DFT results

Q: What does PBEsol give for SrGeSn2O6 [Imm2, orthorhombic]?
A: The formation energy is -1.9 eV/atom.

Q: What does r²SCAN give for CsHSe [R3m, rhombohedral]?
A: The formation energy is -0.8 eV/atom.
In the lab, CsHSe (Pm-3m) shows a formation enthalpy of -36.7 kcal/mol (298 K).

Task: estimate the SevenNet-0 (machine-learned potential) result for LaMnGa [P4/nmm, tetragonal] (remark: not the ground state).
Answer: formation energy -0.3 eV/atom

Task: estimate the PET-MAD-S 1.6 (machine-learned potential) result for Sc3In4Si2 [P-62m].
Answer: formation energy -0.3 eV/atom

Q: What does AM05 give for Cu2IrAg [P4/mmm, tetragonal] (remark: doubtful: it includes the strain energy of another functional's geometry)?
A: The formation energy is 0.2 eV/atom.

Q: What does r²SCAN give for Y7InO12 [Pm, monoclinic]?
A: The formation energy is -3.5 eV/atom.

Q: What does LDA give for Ba2LaAsO6 [C2/m, monoclinic] (remark: doubtful: it includes the strain energy of another functional's geometry)?
A: The formation energy is -2.9 eV/atom.

Task: estimate the SevenNet-0 (machine-learned potential) result for BaRhCoP2 [I-4m2, tetragonal].
Answer: formation energy -0.9 eV/atom

Q: What does r²SCAN give for GaAl4As5 [I-4m2, tetragonal]?
A: The formation energy is -0.6 eV/atom.

Task: estimate the PBEsol result for Cs2PdH4 [I4/mmm, tetragonal].
Answer: formation energy -0.3 eV/atom

Q: What does r²SCAN+SOC give for PdSn2 [Fm-3m, cubic]?
A: The formation energy is -0.3 eV/atom.
Experimentally, PdSn2 (I41/acd) has a formation enthalpy of -150 kJ/mol (at 300 K, by direct drop calorimetry).

Task: estimate the TPSS result for ScNi6P4 [P-6m2] (remark: doubtful: it includes the strain energy of another functional's geometry).
Answer: formation energy -0.7 eV/atom